Benchmark for C6H5N3O3 (P21/c)

Volume
- calculated, r²SCAN+rVV10: 10.11 Å³/atom
- measured: 11.00 Å³/atom (298 K, diffraction)